DFT results

1. Ni₂GeSi (P2₁/m, no. 11), -1% strain applied along the [010] axis: GGA-PBE density of states within about 0.2 eV of the Fermi level 0.322 states/eV per atom, energy relative to the unstrained cell 0.420 meV/atom, uniaxial stress, positive in tension -1.094 GPa
2. Pb₃SeTe₂ (I4/mmm, no. 139): PET-OMAD-S (machine-learned potential) energy of formation -0.41 eV per atom
3. LaLuIn2O6 (R32), on the lattice of LaBiIn2O6: GGA-PBEsol mean distance to the nearest neighbour 2.169 Å, mean distance from the Lu site to its 3 nearest neighbours 2.153 Å
4. Na₂As₂SnS₆ (P3̄, no. 147): GGA-PBEsol (remark: without LO-TO splitting) top optical phonon 375 cm⁻¹
5. InAlN₂ (P3m1, no. 156): SevenNet-0 (machine-learned potential) energy of formation -0.58 eV per atom
6. pyrite-type PdS₂: GGA-PBE density of states within about 0.4 eV of the Fermi level 0.562 states/eV per atom
7. HfTa₂ZrSi₄ (Pmm2, no. 25): GGA-PBEsol density of states within about 0.2 eV of the Fermi level 0.432 states/eV per atom
8. GaAlAsSb (R3m): GGA-PBE (remark: doubtful: the gap is so narrow that the bands may be inverted) hole mass (harmonic mean over directions) 0.086 m_e
9. Ni₃TeO₆ (R3, no. 146): SCAN computed band gap 1.64 eV [experiment: band gap 2.6 eV (single crystal, optical transmittance)]
10. Mn₃Sn (P6₃/mmc, no. 194): PET-OMat-S (machine-learned potential) volume 13.1 Å³ per atom
11. Nb₄As₂O (P6̄m2, no. 187): MS2 volume 16.5 Å³ per atom
12. ScPb₂NbO₆ (Pmm2, no. 25): AM05 (remark: doubtful: it includes the strain energy of another functional's geometry) energy of formation -2.26 eV per atom
13. trigonal GeSb₄Te₇: rev-vdW-DF2 density 6.358 g/cm³, mean distance to the nearest neighbour 3.033 Å, lattice constant a 4.304 Å, lattice constant c 23.65 Å, mean distance from the Sb site to its 6 nearest neighbours 3.106 Å [experiment: density 6.503 g/cm³ (trigonal, calculated from lattice parameters), a = 4.21, c = 23.65 Å (hexagonal)]
14. Ni2Ti2O7 (C2/m): PBE+U lattice constant a 6.218 Å, lattice constant b 8.452 Å, lattice constant c 5.139 Å, β of the conventional cell 99.70 °
15. KScHf₂O₆ (P4/mmm, no. 123): MACE-MPA-0 (machine-learned potential) (remark: without LO-TO splitting) top optical phonon 855 cm⁻¹
16. FeNiSn₂ (P6/mmm, no. 191), at a pressure of 3 GPa: GGA-PBE density of states within about 0.4 eV of the Fermi level 0.715 states/eV per atom, spin polarisation near the Fermi level -20.56 %, largest spin moment on one atom 1.745 μB